First-principles data

BaZrTe3 (Pnma) was studied in DFT-HSE06, where its computed smallest valence-to-conduction band separation at the same k-point equals 0.32 eV, its theoretical density equals 5.99 g/cc and its signed distance to the hull of all other phases (positive above) equals 21 meV/atom.

KO₁₂P₄Y (C2/c, no. 15) was studied in DFT-HSE06, where its computed smallest valence-to-conduction band separation at the same k-point equals 7.62 eV.

hafnon (HfO₄Si) was studied in PBE0, where its computed smallest valence-to-conduction band separation at the same k-point equals 8.40 eV, its computed electronic band gap E_g with SOC included equals 8.02 eV, its theoretical density equals 6.94 g/cc and its signed distance to the hull of all other phases (positive above) equals -24 meV/atom. In the lab, HfO4Si (I41/amd) shows a density of 6.97 g/cm³ (hafnon (zircon type)). In the lab, HfO4Si (amorphous) shows a band gap of 6.0 eV.

Within DFT-HSE06, MnS₆Ti₂ (C2/m, no. 12) is found to have a computed smallest valence-to-conduction band separation at the same k-point of 0.89 eV.

Within DFT-HSE06, Cu2CdSiTe2S2 (Fmm2) is found to have a computed smallest valence-to-conduction band separation at the same k-point of 1.25 eV.

Within DFT-HSE06, Ti3GeO8 (P-43m) is found to have a computed smallest valence-to-conduction band separation at the same k-point of 3.97 eV and a computed electronic band gap E_g with SOC included of 3.88 eV.

Within DFT-HSE06, CdMg₅S₆ (C2/m, no. 12) is found to have a computed smallest valence-to-conduction band separation at the same k-point of 3.07 eV.

CaMnO3 (Pnma) was studied in DFT-r2SCAN, where its computed smallest valence-to-conduction band separation at the same k-point equals 1.42 eV. Experiment gives it an optical gap of 1.55 eV (at room temperature, from the onset of optical conductivity).

Within DFT-HSE06, HgInPSe (R3m, no. 160) is found to have a computed smallest valence-to-conduction band separation at the same k-point of 0.64 eV.

Pr₂S₂Se (Pnma, no. 62) was studied in DFT-HSE06 (remark: 4f levels left out), where its computed smallest valence-to-conduction band separation at the same k-point equals 1.25 eV and its computed electronic band gap E_g with SOC included equals 1.18 eV.

Within HSEsol, V2O5 (P4/n) is found to have a computed smallest valence-to-conduction band separation at the same k-point of 2.48 eV, a theoretical density of 3.37 g/cc and a signed distance to the hull of all other phases (positive above) of -29 meV/atom. In the lab, V2O5 (Pmmn) shows a smallest direct gap of 2.3 eV (powder, diffuse reflectance). In the lab, V2O5 (orthorhombic, Pmmn) shows a density of 3.36 g/cm³.

MgN₂Ti (P2/c, no. 13) was studied in DFT-HSE06, where its computed smallest valence-to-conduction band separation at the same k-point equals 1.58 eV.

Within HSE06+D3, Li₆N₄W (P4₂/nmc, no. 137) is found to have a computed smallest valence-to-conduction band separation at the same k-point of 4.52 eV, a theoretical density of 4.62 g/cc and a signed distance to the hull of all other phases (positive above) of -244 meV/atom.

Within DFT-HSE06, Nd₂O₃ (R-3c, no. 167) (remark: 4f levels left out) is found to have a computed smallest valence-to-conduction band separation at the same k-point of 5.65 eV. Measurements on Nd2O3 (Ia-3) find an optical gap of 4.8 eV (give or take 0.1, at an unstated temperature, by spectroscopic ellipsometry, on an epitaxial film).

Na₃O₆SbZn₂ (C2/m, no. 12) was studied in DFT-HSE06, where its computed smallest valence-to-conduction band separation at the same k-point equals 4.13 eV, its theoretical density equals 5.18 g/cc and its signed distance to the hull of all other phases (positive above) equals -4 meV/atom.

Within DFT-HSE06, Al₂Mg₂S₅ (P-3m1, no. 164) is found to have a computed smallest valence-to-conduction band separation at the same k-point of 3.19 eV.

AsGaMg₂N₄ (Pmn2₁, no. 31) was studied in DFT-HSE06, where its computed smallest valence-to-conduction band separation at the same k-point equals 3.59 eV, its theoretical density equals 4.41 g/cc and its signed distance to the hull of all other phases (positive above) equals 12 meV/atom.

Within DFT-HSE06, ordered Mg₀.₂Zn₀.₈Te (I-4m2, no. 119) is found to have a computed smallest valence-to-conduction band separation at the same k-point of 2.42 eV.

Within DFT-HSE06, wurtzite BeO is found to have a computed smallest valence-to-conduction band separation at the same k-point of 9.52 eV. Experimentally, it has a band gap of 10.59 eV (ground-state structure, not zinc-blende).

Within DFT-HSE06, cubic perovskite O₃SrTi is found to have a computed smallest valence-to-conduction band separation at the same k-point of 3.73 eV, a theoretical density of 5.16 g/cc and a signed distance to the hull of all other phases (positive above) of -35 meV/atom. In experiments on O3SrTi (Pm-3m), the smallest direct gap is 3.75 eV (cubic perovskite) and the density is 5.13 g/cm³ (isometric, single crystal).

Within DFT-HSE06, BNbO₄ (I4₁/amd, no. 141) is found to have a computed smallest valence-to-conduction band separation at the same k-point of 4.27 eV.

As₂S₅ (P2₁/c, no. 14) was studied in DFT-HSE06, where its computed smallest valence-to-conduction band separation at the same k-point equals 2.73 eV and its computed electronic band gap E_g with SOC included equals 2.68 eV. As measured, As2S5 (amorphous) has an optical gap of 2.2 eV (optical absorption edge).

Within DFT-HSE06, Al₂Ca₃O₆ (R-3, no. 148) is found to have a computed smallest valence-to-conduction band separation at the same k-point of 4.99 eV.

Within DFT-HSE06, GaAl3As4 (P-43m) is found to have a computed smallest valence-to-conduction band separation at the same k-point of 2.07 eV, a theoretical density of 4.08 g/cc and a signed distance to the hull of all other phases (positive above) of 3 meV/atom. When Ga0.25Al0.75As (alloy, F-43m) is measured, the smallest direct gap is 2.42 eV (300 K, Schottky barrier photoresponse).

Within DFT-HSE06, half-Heusler RhScTe is found to have a computed smallest valence-to-conduction band separation at the same k-point of 1.07 eV, a theoretical density of 7.48 g/cc and a signed distance to the hull of all other phases (positive above) of -135 meV/atom.

Within DFT-HSE06, ordered CuGa₀.₅Al₀.₅Te₂ (I-4, no. 82) is found to have a computed smallest valence-to-conduction band separation at the same k-point of 1.71 eV. Experiment gives CuGa0.5Al0.5Te2 (alloy, I-42d) a band gap of 1.65 eV (film, optical absorption).

BeKO₄P (Pna2₁, no. 33) was studied in DFT-HSE06, where its computed smallest valence-to-conduction band separation at the same k-point equals 7.21 eV.

Within DFT-HSE06, Al₂Se₄Te (I4/m, no. 87) is found to have a computed smallest valence-to-conduction band separation at the same k-point of 2.68 eV, a computed electronic band gap E_g with SOC included of 2.18 eV, a theoretical density of 4.38 g/cc and a signed distance to the hull of all other phases (positive above) of 9 meV/atom.

CuGa₅S₈ (P-42m, no. 111) was studied in DFT-r2SCAN, where its computed smallest valence-to-conduction band separation at the same k-point equals 1.54 eV.

Within DFT-HSE06, ordered Cs₀.₅K₀.₅ClO₄ (P2₁/m, no. 11) is found to have a computed smallest valence-to-conduction band separation at the same k-point of 7.72 eV.

Within HSE06+D3, Bi4In2Se9 (P-3c1) is found to have a computed smallest valence-to-conduction band separation at the same k-point of 0.72 eV, a theoretical density of 7.04 g/cc and a signed distance to the hull of all other phases (positive above) of 87 meV/atom.

ordered BaHf₀.₅Ti₀.₅O₃ (P4mm, no. 99) was studied in DFT-HSE06, where its computed smallest valence-to-conduction band separation at the same k-point equals 4.09 eV.